compound  symmetry  observed  functional  bulk elastic modulus [GPa]
Ag1 Cu1 Ga1  P3m1  -  PET-OMat-S (machine-learned potential)  91
Ir1 Ru2  P3̄m1  Ir1 Ru2 (alloy, P63/mmc): bulk modulus 316 GPa (X-ray diffraction in a diamond anvil cell)  DFT (PBEsol)  360